{"formula": "ordered HgSe0.25Te0.75", "sg": "#215", "case": "-1.2% uniaxial strain along [111]", "xc": "SevenNet-0+D3(BJ) (machine-learned potential)", "remark": "without LO-TO splitting", "highest Γ-point phonon frequency [cm⁻¹]": 159}
{"formula": "Cd3 Hg1 S3 Se1", "sg": "#156", "xc": "DFT (PBE)", "remark": "without LO-TO splitting", "highest Γ-point phonon frequency [cm⁻¹]": 276}
{"formula": "ordered Cd0.5Zn0.5Se", "sg": "#160", "xc": "Stillinger-Weber (force field)", "remark": "without LO-TO splitting", "highest Γ-point phonon frequency [cm⁻¹]": 318}
{"formula": "MoSSe", "case": "sheet", "xc": "DFT (PBE)", "remark": "without LO-TO splitting", "highest Γ-point phonon frequency [cm⁻¹]": 372}
{"formula": "ordered CdS0.8Te0.2", "sg": "#160", "xc": "Stillinger-Weber (force field)", "remark": "without LO-TO splitting", "highest Γ-point phonon frequency [cm⁻¹]": 372}
{"formula": "S1 Se1 W1", "sg": "#164", "case": "+1.5% uniaxial strain along [11-20], other dimensions held", "xc": "PBE+D3(BJ)", "remark": "without LO-TO splitting", "highest Γ-point phonon frequency [cm⁻¹]": 417, "expt.": "S1 Se1 W1 (Janus 2H-type monolayer, P3m1): highest zone-centre phonon 423 cm⁻¹ (monolayer, 10 K, Raman)"}
{"formula": "CaF2-type CoSi2", "case": "+1.6% biaxial strain in the (110) plane", "xc": "DFT (PBEsol)", "remark": "without LO-TO splitting", "highest Γ-point phonon frequency [cm⁻¹]": 341}
{"formula": "Ag1 O1 S1 Y1", "sg": "#156", "xc": "SevenNet-l3i5 (machine-learned potential)", "remark": "without LO-TO splitting", "highest Γ-point phonon frequency [cm⁻¹]": 433}